Simulation summary

With r²SCAN, we obtain for MgAuGa (P4/nmm) a volume per atom of 18.4 Å3/atom. Experiment gives MgAuGa (P-62m) a volume of 17.62 Å³/atom (296 K, diffraction).